{"formula": "As3Ga2In2Sb", "sg": "No. 8", "xc": "DFT-LDA", "formation energy [eV per atom]": -0.20}
{"formula": "CdI2-type iron(II) bromide", "sg": "No. 164", "case": "-1% uniaxial strain along [11-20]", "xc": "rev-vdW-DF2", "magnetic moment [μB per atom]": 1.33, "measured": "unstrained FeBr2 (P-3m1): saturation moment per atom = 1.416 μB (in a saturating field, 4.2 K, magnetization above the metamagnetic transition at 3.15 T)"}
{"formula": "NbO4V", "sg": "No. 119", "case": "-0.75% uniaxial strain along [001]", "xc": "GGA-PBE", "mean transverse strain [%]": 0.199}
{"formula": "wurtzite gallium antimonide", "case": "+2.4% uniaxial strain along [11-20], other dimensions held", "xc": "GGA-PBEsol", "lowest optical phonon at the zone centre (negative if imaginary) [cm⁻¹]": 37.96}